Calculated properties

Task: estimate the Boltzmann equation in PBEsol result for wolframite-type MgMoO4 (temperature: 300, grain: 20).
Answer: mean κL at room temperature (BTE, PBEsol) 6.12 W m-1 K-1, phonon thermal conductivity κph in the direction where it is lowest, from the Boltzmann equation with the PBEsol functional at room temperature 3.99 W m-1 K-1, lattice thermal conductivity anisotropy κ_max/κ_min at room temperature (PBEsol, BTE) 2.18, mean frequency-normalised phonon broadening at room temperature from Boltzmann transport with the PBEsol functional 2.10 %, ratio of off-diagonal to total phonon thermal conductivity at room temperature in a PBEsol BTE calculation 7.00 % and mean phonon thermal conductivity κph at room temperature and 20 nm grain size from the Boltzmann transport equation with PBEsol force constants 3.47 W m-1 K-1

Q: What does Boltzmann equation in PBEsol give for quaternary Heusler TiFeCoAl (temperature: 300) (remark: without scattering by electrons)?
A: The mean κL at room temperature (BTE, PBEsol) is 55.30 W m-1 K-1, the phonon thermal conductivity κph in the direction where it is lowest, from the Boltzmann equation with the PBEsol functional at room temperature is 55.30 W m-1 K-1 and the lattice thermal conductivity anisotropy κ_max/κ_min at room temperature (PBEsol, BTE) is 1.00.

Task: estimate the Boltzmann equation in PBEsol result for CaGaTi(PO4)3 in R3c (temperature: 300).
Answer: mean κL at room temperature (BTE, PBEsol) 1.73 W m-1 K-1, phonon thermal conductivity κph in the direction where it is lowest, from the Boltzmann equation with the PBEsol functional at room temperature 1.60 W m-1 K-1, lattice thermal conductivity anisotropy κ_max/κ_min at room temperature (PBEsol, BTE) 1.12, mean frequency-normalised phonon broadening at room temperature from Boltzmann transport with the PBEsol functional 4.68 % and ratio of off-diagonal to total phonon thermal conductivity at room temperature in a PBEsol BTE calculation 44.81 %

Q: What does Boltzmann equation in PBEsol give for orthorhombic ZnSiN2 in Pna21 (temperature: 300, grain: 20)?
A: The mean κL at room temperature (BTE, PBEsol) is 52.83 W m-1 K-1, the phonon thermal conductivity κph in the direction where it is lowest, from the Boltzmann equation with the PBEsol functional at room temperature is 47.55 W m-1 K-1, the lattice thermal conductivity anisotropy κ_max/κ_min at room temperature (PBEsol, BTE) is 1.26, the mean frequency-normalised phonon broadening at room temperature from Boltzmann transport with the PBEsol functional is 0.73 %, the ratio of off-diagonal to total phonon thermal conductivity at room temperature in a PBEsol BTE calculation is 0.37 % and the mean phonon thermal conductivity κph at room temperature and 20 nm grain size from the Boltzmann transport equation with PBEsol force constants is 4.62 W m-1 K-1.

Q: What does Boltzmann equation in PBEsol give for zinc-blende TlP (temperature: 300) (remark: without scattering by electrons; metallic, and in good metals electrons carry most of the heat; the lattice part leaves out scattering by electrons, so may be too high)?
A: The mean κL at room temperature (BTE, PBEsol) is 21.05 W m-1 K-1, the phonon thermal conductivity κph in the direction where it is lowest, from the Boltzmann equation with the PBEsol functional at room temperature is 21.05 W m-1 K-1 and the lattice thermal conductivity anisotropy κ_max/κ_min at room temperature (PBEsol, BTE) is 1.00.

Task: estimate the Boltzmann equation in PBEsol result for MgHg3S4 in I-42m (temperature: 300).
Answer: mean κL at room temperature (BTE, PBEsol) 0.89 W m-1 K-1, phonon thermal conductivity κph in the direction where it is lowest, from the Boltzmann equation with the PBEsol functional at room temperature 0.88 W m-1 K-1, lattice thermal conductivity anisotropy κ_max/κ_min at room temperature (PBEsol, BTE) 1.03, mean frequency-normalised phonon broadening at room temperature from Boltzmann transport with the PBEsol functional 4.47 % and ratio of off-diagonal to total phonon thermal conductivity at room temperature in a PBEsol BTE calculation 15.57 %

Q: What does Boltzmann equation in PBEsol give for stannite Ag2ZnSnS4 (temperature: 300)?
A: The mean κL at room temperature (BTE, PBEsol) is 1.70 W m-1 K-1, the phonon thermal conductivity κph in the direction where it is lowest, from the Boltzmann equation with the PBEsol functional at room temperature is 1.36 W m-1 K-1, the lattice thermal conductivity anisotropy κ_max/κ_min at room temperature (PBEsol, BTE) is 1.38, the mean frequency-normalised phonon broadening at room temperature from Boltzmann transport with the PBEsol functional is 3.18 % and the ratio of off-diagonal to total phonon thermal conductivity at room temperature in a PBEsol BTE calculation is 7.15 %.

Q: What does Boltzmann equation in PBEsol give for FeSb4 in C2/m (temperature: 300) (remark: without scattering by electrons; metallic, and in good metals electrons carry most of the heat; the lattice part leaves out scattering by electrons, so may be too high)?
A: The mean κL at room temperature (BTE, PBEsol) is 9.47 W m-1 K-1, the phonon thermal conductivity κph in the direction where it is lowest, from the Boltzmann equation with the PBEsol functional at room temperature is 8.28 W m-1 K-1 and the lattice thermal conductivity anisotropy κ_max/κ_min at room temperature (PBEsol, BTE) is 1.35.

Task: estimate the Boltzmann equation in PBEsol result for pyrite-type CdSe2 in Pa-3 (temperature: 300).
Answer: mean κL at room temperature (BTE, PBEsol) 1.34 W m-1 K-1, phonon thermal conductivity κph in the direction where it is lowest, from the Boltzmann equation with the PBEsol functional at room temperature 1.34 W m-1 K-1, lattice thermal conductivity anisotropy κ_max/κ_min at room temperature (PBEsol, BTE) 1.00, mean frequency-normalised phonon broadening at room temperature from Boltzmann transport with the PBEsol functional 5.17 % and ratio of off-diagonal to total phonon thermal conductivity at room temperature in a PBEsol BTE calculation 16.90 %

Q: What does Boltzmann equation in PBEsol give for In7Te10 in R32 (temperature: 300)?
A: The mean κL at room temperature (BTE, PBEsol) is 0.26 W m-1 K-1, the phonon thermal conductivity κph in the direction where it is lowest, from the Boltzmann equation with the PBEsol functional at room temperature is 0.21 W m-1 K-1, the lattice thermal conductivity anisotropy κ_max/κ_min at room temperature (PBEsol, BTE) is 1.69, the mean frequency-normalised phonon broadening at room temperature from Boltzmann transport with the PBEsol functional is 4.40 % and the ratio of off-diagonal to total phonon thermal conductivity at room temperature in a PBEsol BTE calculation is 36.94 %.

Q: What does Boltzmann equation in PBEsol give for MgZnO2 in P3m1 (temperature: 300)?
A: The mean κL at room temperature (BTE, PBEsol) is 41.86 W m-1 K-1, the phonon thermal conductivity κph in the direction where it is lowest, from the Boltzmann equation with the PBEsol functional at room temperature is 32.29 W m-1 K-1, the lattice thermal conductivity anisotropy κ_max/κ_min at room temperature (PBEsol, BTE) is 1.44, the mean frequency-normalised phonon broadening at room temperature from Boltzmann transport with the PBEsol functional is 0.91 % and the ratio of off-diagonal to total phonon thermal conductivity at room temperature in a PBEsol BTE calculation is 0.28 %.

Task: estimate the Boltzmann equation in PBEsol result for LaGaTe2 in P21/m (temperature: 300).
Answer: mean κL at room temperature (BTE, PBEsol) 1.54 W m-1 K-1, phonon thermal conductivity κph in the direction where it is lowest, from the Boltzmann equation with the PBEsol functional at room temperature 1.47 W m-1 K-1, lattice thermal conductivity anisotropy κ_max/κ_min at room temperature (PBEsol, BTE) 1.10, mean frequency-normalised phonon broadening at room temperature from Boltzmann transport with the PBEsol functional 4.04 % and ratio of off-diagonal to total phonon thermal conductivity at room temperature in a PBEsol BTE calculation 8.67 %

Task: estimate the Boltzmann equation in PBEsol result for double perovskite Sr2CaUO6 (temperature: 300).
Answer: mean κL at room temperature (BTE, PBEsol) 2.66 W m-1 K-1, phonon thermal conductivity κph in the direction where it is lowest, from the Boltzmann equation with the PBEsol functional at room temperature 2.47 W m-1 K-1, lattice thermal conductivity anisotropy κ_max/κ_min at room temperature (PBEsol, BTE) 1.18, mean frequency-normalised phonon broadening at room temperature from Boltzmann transport with the PBEsol functional 3.91 % and ratio of off-diagonal to total phonon thermal conductivity at room temperature in a PBEsol BTE calculation 14.46 %

Q: What does Boltzmann equation in PBEsol give for wurtzite CdS in P63mc (temperature: 300)?
A: The mean κL at room temperature (BTE, PBEsol) is 12.66 W m-1 K-1, the phonon thermal conductivity κph in the direction where it is lowest, from the Boltzmann equation with the PBEsol functional at room temperature is 12.27 W m-1 K-1, the lattice thermal conductivity anisotropy κ_max/κ_min at room temperature (PBEsol, BTE) is 1.09, the mean frequency-normalised phonon broadening at room temperature from Boltzmann transport with the PBEsol functional is 0.78 % and the ratio of off-diagonal to total phonon thermal conductivity at room temperature in a PBEsol BTE calculation is 0.34 %.
In experiments on it, the thermal conductivity is 20 W/(m K) (283 K, handbook value).

Q: What does Boltzmann equation in PBEsol give for KGaSb4 in Pnma (temperature: 300)?
A: The mean κL at room temperature (BTE, PBEsol) is 0.95 W m-1 K-1, the phonon thermal conductivity κph in the direction where it is lowest, from the Boltzmann equation with the PBEsol functional at room temperature is 0.45 W m-1 K-1, the lattice thermal conductivity anisotropy κ_max/κ_min at room temperature (PBEsol, BTE) is 4.25, the mean frequency-normalised phonon broadening at room temperature from Boltzmann transport with the PBEsol functional is 2.20 % and the ratio of off-diagonal to total phonon thermal conductivity at room temperature in a PBEsol BTE calculation is 8.00 %.

Task: estimate the Boltzmann equation in PBEsol result for MgZn3Se4 in P-43m (temperature: 300).
Answer: mean κL at room temperature (BTE, PBEsol) 11.79 W m-1 K-1, phonon thermal conductivity κph in the direction where it is lowest, from the Boltzmann equation with the PBEsol functional at room temperature 11.79 W m-1 K-1, lattice thermal conductivity anisotropy κ_max/κ_min at room temperature (PBEsol, BTE) 1.00, mean frequency-normalised phonon broadening at room temperature from Boltzmann transport with the PBEsol functional 1.00 % and ratio of off-diagonal to total phonon thermal conductivity at room temperature in a PBEsol BTE calculation 1.62 %

Q: What does Boltzmann equation in PBEsol give for Cd3BeS4 in I-42m (temperature: 300)?
A: The mean κL at room temperature (BTE, PBEsol) is 6.87 W m-1 K-1, the phonon thermal conductivity κph in the direction where it is lowest, from the Boltzmann equation with the PBEsol functional at room temperature is 6.26 W m-1 K-1, the lattice thermal conductivity anisotropy κ_max/κ_min at room temperature (PBEsol, BTE) is 1.15, the mean frequency-normalised phonon broadening at room temperature from Boltzmann transport with the PBEsol functional is 1.37 % and the ratio of off-diagonal to total phonon thermal conductivity at room temperature in a PBEsol BTE calculation is 1.68 %.

Task: estimate the Boltzmann equation in PBEsol result for TlPd2Se3 in P-3m1 (temperature: 300) (remark: without scattering by electrons).
Answer: mean κL at room temperature (BTE, PBEsol) 1.54 W m-1 K-1, phonon thermal conductivity κph in the direction where it is lowest, from the Boltzmann equation with the PBEsol functional at room temperature 0.70 W m-1 K-1 and lattice thermal conductivity anisotropy κ_max/κ_min at room temperature (PBEsol, BTE) 2.79

Q: What does Boltzmann equation in PBEsol give for ZrOSe in P213 (temperature: 300)?
A: The mean κL at room temperature (BTE, PBEsol) is 7.59 W m-1 K-1, the phonon thermal conductivity κph in the direction where it is lowest, from the Boltzmann equation with the PBEsol functional at room temperature is 7.59 W m-1 K-1, the lattice thermal conductivity anisotropy κ_max/κ_min at room temperature (PBEsol, BTE) is 1.00, the mean frequency-normalised phonon broadening at room temperature from Boltzmann transport with the PBEsol functional is 0.70 % and the ratio of off-diagonal to total phonon thermal conductivity at room temperature in a PBEsol BTE calculation is 1.64 %.

Task: estimate the Boltzmann equation in PBEsol result for Cd2AsI in Pna21 (temperature: 300).
Answer: mean κL at room temperature (BTE, PBEsol) 0.50 W m-1 K-1, phonon thermal conductivity κph in the direction where it is lowest, from the Boltzmann equation with the PBEsol functional at room temperature 0.43 W m-1 K-1, lattice thermal conductivity anisotropy κ_max/κ_min at room temperature (PBEsol, BTE) 1.24, mean frequency-normalised phonon broadening at room temperature from Boltzmann transport with the PBEsol functional 7.90 % and ratio of off-diagonal to total phonon thermal conductivity at room temperature in a PBEsol BTE calculation 26.39 %

Task: estimate the Boltzmann equation in PBEsol result for Zr3Ni3Sb4 in I-43d (temperature: 300).
Answer: mean κL at room temperature (BTE, PBEsol) 4.54 W m-1 K-1, phonon thermal conductivity κph in the direction where it is lowest, from the Boltzmann equation with the PBEsol functional at room temperature 4.54 W m-1 K-1, lattice thermal conductivity anisotropy κ_max/κ_min at room temperature (PBEsol, BTE) 1.00, mean frequency-normalised phonon broadening at room temperature from Boltzmann transport with the PBEsol functional 0.70 % and ratio of off-diagonal to total phonon thermal conductivity at room temperature in a PBEsol BTE calculation 7.00 %
Experimentally, it has a thermal conductivity of 4.588 W/(m K) (300 K).

Q: What does Boltzmann equation in PBEsol give for Cd4Se3S in Pmn21 (temperature: 300)?
A: The mean κL at room temperature (BTE, PBEsol) is 6.21 W m-1 K-1, the phonon thermal conductivity κph in the direction where it is lowest, from the Boltzmann equation with the PBEsol functional at room temperature is 5.67 W m-1 K-1, the lattice thermal conductivity anisotropy κ_max/κ_min at room temperature (PBEsol, BTE) is 1.20, the mean frequency-normalised phonon broadening at room temperature from Boltzmann transport with the PBEsol functional is 2.70 % and the ratio of off-diagonal to total phonon thermal conductivity at room temperature in a PBEsol BTE calculation is 2.00 %.

Task: estimate the Boltzmann equation in PBEsol result for Cd2Si2SbAs3 in C2 (temperature: 300).
Answer: mean κL at room temperature (BTE, PBEsol) 4.82 W m-1 K-1, phonon thermal conductivity κph in the direction where it is lowest, from the Boltzmann equation with the PBEsol functional at room temperature 4.40 W m-1 K-1, lattice thermal conductivity anisotropy κ_max/κ_min at room temperature (PBEsol, BTE) 1.22, mean frequency-normalised phonon broadening at room temperature from Boltzmann transport with the PBEsol functional 1.32 % and ratio of off-diagonal to total phonon thermal conductivity at room temperature in a PBEsol BTE calculation 1.66 %

Q: What does Boltzmann equation in PBEsol give for Li2PbGeS4 in I-42m (temperature: 300)?
A: The mean κL at room temperature (BTE, PBEsol) is 0.95 W m-1 K-1, the phonon thermal conductivity κph in the direction where it is lowest, from the Boltzmann equation with the PBEsol functional at room temperature is 0.82 W m-1 K-1, the lattice thermal conductivity anisotropy κ_max/κ_min at room temperature (PBEsol, BTE) is 1.23, the mean frequency-normalised phonon broadening at room temperature from Boltzmann transport with the PBEsol functional is 6.28 % and the ratio of off-diagonal to total phonon thermal conductivity at room temperature in a PBEsol BTE calculation is 25.65 %.

Task: estimate the Boltzmann equation in PBEsol result for AgMg2GaSe4 in I-42m (temperature: 300).
Answer: mean κL at room temperature (BTE, PBEsol) 2.29 W m-1 K-1, phonon thermal conductivity κph in the direction where it is lowest, from the Boltzmann equation with the PBEsol functional at room temperature 2.17 W m-1 K-1, lattice thermal conductivity anisotropy κ_max/κ_min at room temperature (PBEsol, BTE) 1.08, mean frequency-normalised phonon broadening at room temperature from Boltzmann transport with the PBEsol functional 2.00 % and ratio of off-diagonal to total phonon thermal conductivity at room temperature in a PBEsol BTE calculation 4.41 %

Q: What does Boltzmann equation in PBEsol give for ZnIn2SnP4 in I-42m (temperature: 300)?
A: The mean κL at room temperature (BTE, PBEsol) is 38.36 W m-1 K-1, the phonon thermal conductivity κph in the direction where it is lowest, from the Boltzmann equation with the PBEsol functional at room temperature is 38.27 W m-1 K-1, the lattice thermal conductivity anisotropy κ_max/κ_min at room temperature (PBEsol, BTE) is 1.01, the mean frequency-normalised phonon broadening at room temperature from Boltzmann transport with the PBEsol functional is 0.37 % and the ratio of off-diagonal to total phonon thermal conductivity at room temperature in a PBEsol BTE calculation is 0.24 %.

Task: estimate the Boltzmann equation in PBEsol result for hexagonal La2O2S (temperature: 300).
Answer: mean κL at room temperature (BTE, PBEsol) 11.03 W m-1 K-1, phonon thermal conductivity κph in the direction where it is lowest, from the Boltzmann equation with the PBEsol functional at room temperature 8.74 W m-1 K-1, lattice thermal conductivity anisotropy κ_max/κ_min at room temperature (PBEsol, BTE) 1.39, mean frequency-normalised phonon broadening at room temperature from Boltzmann transport with the PBEsol functional 1.71 % and ratio of off-diagonal to total phonon thermal conductivity at room temperature in a PBEsol BTE calculation 1.12 %
Experimentally, La2O2S (P-3m1) has a thermal conductivity of 0.05 W/(cm K) (hexagonal, single crystal).

Q: What does Boltzmann equation in PBEsol give for chalcopyrite CuGaTe2 in I-42d (temperature: 300)?
A: The mean κL at room temperature (BTE, PBEsol) is 12.90 W m-1 K-1, the phonon thermal conductivity κph in the direction where it is lowest, from the Boltzmann equation with the PBEsol functional at room temperature is 12.89 W m-1 K-1, the lattice thermal conductivity anisotropy κ_max/κ_min at room temperature (PBEsol, BTE) is 1.00, the mean frequency-normalised phonon broadening at room temperature from Boltzmann transport with the PBEsol functional is 1.02 % and the ratio of off-diagonal to total phonon thermal conductivity at room temperature in a PBEsol BTE calculation is 1.41 %.
In the lab, CuGaTe2 (I-42d) shows a thermal conductivity of 5.5 W/(m K) (polycrystal, 97% dense, 300 K, absolute steady-state method).

Q: What does Boltzmann equation in PBEsol give for Hf2InN in P63/mmc (temperature: 300) (remark: without scattering by electrons; metallic, and in good metals electrons carry most of the heat; the lattice part leaves out scattering by electrons, so may be too high)?
A: The mean κL at room temperature (BTE, PBEsol) is 20.37 W m-1 K-1, the phonon thermal conductivity κph in the direction where it is lowest, from the Boltzmann equation with the PBEsol functional at room temperature is 10.97 W m-1 K-1 and the lattice thermal conductivity anisotropy κ_max/κ_min at room temperature (PBEsol, BTE) is 2.29.

Q: What does Boltzmann equation in PBEsol give for MgHgTeSe in R3m (temperature: 300)?
A: The mean κL at room temperature (BTE, PBEsol) is 2.18 W m-1 K-1, the phonon thermal conductivity κph in the direction where it is lowest, from the Boltzmann equation with the PBEsol functional at room temperature is 1.37 W m-1 K-1, the lattice thermal conductivity anisotropy κ_max/κ_min at room temperature (PBEsol, BTE) is 1.89, the mean frequency-normalised phonon broadening at room temperature from Boltzmann transport with the PBEsol functional is 5.09 % and the ratio of off-diagonal to total phonon thermal conductivity at room temperature in a PBEsol BTE calculation is 3.49 %.

Q: What does Boltzmann equation in PBEsol give for SrBiO3 in P21/c (temperature: 300)?
A: The mean κL at room temperature (BTE, PBEsol) is 1.78 W m-1 K-1, the phonon thermal conductivity κph in the direction where it is lowest, from the Boltzmann equation with the PBEsol functional at room temperature is 1.72 W m-1 K-1, the lattice thermal conductivity anisotropy κ_max/κ_min at room temperature (PBEsol, BTE) is 1.08, the mean frequency-normalised phonon broadening at room temperature from Boltzmann transport with the PBEsol functional is 6.30 % and the ratio of off-diagonal to total phonon thermal conductivity at room temperature in a PBEsol BTE calculation is 29.42 %.

Task: estimate the Boltzmann equation in PBEsol result for Sc3AlO6 in Cmc21 (temperature: 300).
Answer: mean κL at room temperature (BTE, PBEsol) 4.60 W m-1 K-1, phonon thermal conductivity κph in the direction where it is lowest, from the Boltzmann equation with the PBEsol functional at room temperature 3.44 W m-1 K-1, lattice thermal conductivity anisotropy κ_max/κ_min at room temperature (PBEsol, BTE) 1.66, mean frequency-normalised phonon broadening at room temperature from Boltzmann transport with the PBEsol functional 2.38 % and ratio of off-diagonal to total phonon thermal conductivity at room temperature in a PBEsol BTE calculation 17.01 %